Simulation summary

compound & case & experiment & theory & average volume per atom [Å³ per atom] \\
\hline
tetragonal CsO2 & at a pressure of 4 GPa & CsO2 (I4/mmm) at ambient pressure: volume 24.55 Å³/atom (diffraction) & PBEsol & 19.6 \\